According to LDA, a freestanding sheet of Sc₂Se₂Te (remark: doubtful) has an electron affinity of 5.27 eV.
At the revPBE level, orthorhombic TiPtSi (space group F222) shows a volume of 15.5 Å³/atom.
According to LDA, trigonal AuCuSn₂ (space group P-3m1) (remark: doubtful: the k-mesh, or the interpolation on it, may be too coarse) has a density of states within about 0.2 eV of the Fermi level of 0.342 states/eV per atom and a mean Fermi velocity of 10.95 10⁵ m/s.
According to LDA, Sc3B5N8 (space group P3m1) has a density of states within about 0.4 eV of the Fermi level of 0.277 states/eV per atom.
According to SCAN, cubic Hf₃TiN₄ (space group Pm-3m) ((001) in-plane biaxial strain of -1.5%) has a density of states within about 0.2 eV of the Fermi level of 0.358 states/eV per atom.
At the PBEsol level, L12 TaRh₃ shows a lowest optical phonon at the zone centre (negative if imaginary) of 130.7 cm⁻¹.
At the PBE level, tetragonal RbKCl₂ (space group P4/mmm) (-2.4% strain applied along the [001] axis) (remark: without LO-TO splitting) shows a highest zone-center phonon frequency of 176 cm-1.
According to SevenNet-0 (machine-learned potential), rhombohedral BiIn₂GaSe₆ (space group R3) has a lowest optical phonon at the zone centre (negative if imaginary) of 26.16 cm⁻¹.
At the PBE level, tetragonal Cs₂SrZnBr₆ (space group I4/m) shows a formation energy of -1.69 eV/atom.
At the LDA level, tetragonal HfZrSe₄ (space group P-4m2) shows a volume of 22.6 Å³/atom.
According to PBE, tetragonal Sr₂RuNbO₆ (space group I4/m) ((001) in-plane biaxial strain of -1.5%) has a volume of 12.6 Å³/atom.
According to r²SCAN, rock-salt sodium hydride ((001) in-plane biaxial strain of +1%) has an energy relative to the unstrained cell of 0.113 meV/atom and a mean in-plane stress, positive in tension of 0.541 GPa.
At the PBE+U level, BaCa4V5O15 (space group P1) shows a largest spin moment on one atom of 1.000 μB.
According to PBE, La2MnAlO6 (space group P4/mmm) (at 8 GPa) (remark: doubtful: the average over energy may be far from the value at the Fermi level itself, and can even change the other way) has a density of states within about 0.2 eV of the Fermi level of 0.195 states/eV per atom and a spin polarisation near the Fermi level of -42.63 %.
At the rSCAN level, NiAgPt2 (space group P4/mmm) (on the lattice of NiAgCu2) (remark: doubtful) shows a mean Fermi velocity of 4.746 10⁵ m/s.
At the HSE06 level, 1T-HfS2 (space group P-3m1) (+3.38% shear strain between [1-100] and [11-20]) shows a calculated band gap of 1.58 eV. In the lab, unstrained HfS2 (1T layered, P-3m1) shows a band gap of 2.0 eV.
At the PBE+D4 level, trigonal InGa₃Se₂S₂ (space group P3m1) shows a calculated band gap of 0.94 eV.
At the HSE06 level, a freestanding sheet of ZrSnS₄ (uniaxial strain of +1% in the sheet plane, transverse to the shortest primitive vector) shows a calculated band gap of 1.10 eV.
At the GW (G0W0 from PBE) level, cubic Rb₂TaNbO₆ (space group Fm-3m) shows a calculated band gap of 2.49 eV.
At the PBE0@PBE level, orthorhombic sodium hydrosulfide (NaSH) (space group Pbcm) shows a calculated band gap of 5.01 eV.
According to PBEsol, rhombohedral SnGe₅N₈ (space group R-3m) (-1% strain applied along the [1-100] axis) has a hole mass (harmonic mean over directions) of 0.776 m_e.
According to MACE-MPA-0 (machine-learned potential), monoclinic SnCuO₂ (space group Pm) has a volume of 13.7 Å³/atom.
At the PBE level, zinc-blende AlP (space group F-43m) (+3% uniaxial strain along [001], other dimensions held) shows an energy relative to the unstrained cell of 7.142 meV/atom and a uniaxial stress, positive in tension of 3.690 GPa.
According to PBEsol, tetragonal strontium titanate ((001) in-plane biaxial strain of +1.5%) (remark: without LO-TO splitting) has a highest zone-center phonon frequency of 807 cm-1. Experimentally, unstrained SrTiO3 (cubic perovskite, Pm-3m) has a highest zone-centre phonon of 546 cm⁻¹ (earlier experimental reports).
At the PET-OMat-S (machine-learned potential) level, trigonal GaAlNP (space group P3m1) shows an elastic constant C44 of 52.38 GPa.
At the LDA (VWN) level, tetragonal Pb₂SSe (space group P4mm) shows a calculated band gap of 0.23 eV. Experiment gives PbS0.5Se0.5 (alloy, Fm-3m) a band gap of 0.33 eV (300 K).
According to rSCAN, hexagonal CuZn₄As₃ (space group P-6m2) (remark: doubtful: it includes the strain energy of another functional's geometry) has a formation energy of 0.10 eV/atom.
At the LDA level, PbSnSSe (space group P4/mmm) (-1% uniaxial strain along [110]) shows a volume of 25.2 Å³/atom.
According to r²SCAN+D3(BJ), triclinic Cd₃Br₄Cl₂ (space group P-1) ((100) in-plane biaxial strain of -1.2%) has a lattice constant a of 6.650 Å, a lattice constant b of 6.736 Å, a lattice constant c of 6.743 Å, a density of 4.918 g/cm³, a mean distance to the nearest neighbour of 2.700 Å and a shortest distance from Br to its first shell of neighbours of 2.761 Å.
At the EAM (force field) level, TiTa (space group Cmmm) (+3% biaxial strain in the (001) plane) shows an energy relative to the unstrained cell of 23.62 meV/atom and a mean in-plane stress, positive in tension of 6.686 GPa.
According to PBEsol, tetragonal ZrMoCoSi₂ (space group I-4m2) ((001) in-plane biaxial strain of -0.5%) has a strain normal to the (001) plane of 0.557 %.
At the rVV10 level, hexagonal YPbSbI₂ (space group P-6m2) shows a volume of 50.7 Å³/atom.